First-principles data

Within PBEsol+D3, MgZnO2 [P3m1] is found to have a V/N of 12 Å³ per atom.
Experiment gives HgO (Pnma) a band gap of 1.9 eV (powder). hexagonal HgO was studied in r²SCAN+rVV10, where its theoretical electronic band gap equals 1.3 eV.
ZrNiGe2 [Pmn21] (+1% biaxial strain in the (010) plane) was studied in DFT (PBEsol), where its V/N equals 16 Å³ per atom.
Experimentally, unstrained Ce2BiO2 (I4/mmm) has a volume of 22.35 Å³/atom (diffraction). Ce2BiO2 (cerium bismuth oxide) [I4/mmm] (+1.5% biaxial strain in the (100) plane) was studied in PET-OMat-S (machine-learned potential), where its V/N equals 22 Å³ per atom.
Ga [I-43d] was studied in WC, where its DOS near E_F (about ±0.2 eV) equals 0.402 states/eV per atom.
TiPtS4 [P-3m1] was studied in optB88-vdW, where its ΔH_f equals -1.0 eV atom⁻¹.
Within MACE-MPA-0 (machine-learned potential), HfTiSe4 (hafnium titanium selenide) [I-4m2] (remark: without LO-TO splitting) is found to have a highest optical phonon frequency at Γ of 150 cm⁻¹.
GeSi5N8 [Pm] (-3% biaxial strain in the (010) plane) was studied in HSE06+D3(BJ), where its theoretical lowest direct band-gap energy E_dir equals 5.525 eV.
NaLiTaNbO6 [R3] (-0.8% biaxial strain in the (0001) plane) was studied in HSE06@PBE, where its theoretical electronic band gap equals 5.2 eV.
Within GFN1-xTB (tight binding), Ga6AlAs6Sb [Cm] (-1.6% biaxial strain in the (001) plane) is found to have a strain energy per atom of 3.791 meV per atom and a mean biaxial stress (tension positive) of -1.579 GPa.
When unstrained ZnO (wurtzite, P63mc) is measured, the hole mass is 0.59 m_e (single value). Within PBE+D4+U, zinc-blende ZnO (+1.8% shear strain between [001] and [110]) is found to have a direction-averaged hole mass m_h (harmonic mean) of 0.565 m_e, a strain energy per atom of 0.843 meV per atom and a σ_shear of 1.354 GPa.
Within PW91, TiNbCu4 [F-43m] (+3% biaxial strain in the (001) plane) is found to have a DOS near E_F (about ±0.2 eV) of 1.577 states/eV per atom.
Within DFT (PBE), AsGa4AlN6 [P3m1] (remark: doubtful: the gap is so narrow that the bands may be inverted) is found to have a m_e* of 1.10 m_e.
FeSi-type RuSi [P213] was studied in PET-MAD-S 1.6+D3(BJ) (machine-learned potential) (remark: without LO-TO splitting), where its highest optical phonon frequency at Γ equals 412 cm⁻¹.
GaAl2BN4 [Pmm2] was studied in rev-vdW-DF2, where its V/N equals 14 Å³ per atom.
Sn3Si3P8 [P-6] (at 1 GPa) was studied in DFT (PBEsol), where its a-axis lattice constant equals 10.09 Å, its c equals 3.841 Å, its D_calc equals 3.375 g/cm^3 and its average nearest-neighbor distance equals 2.324 Å.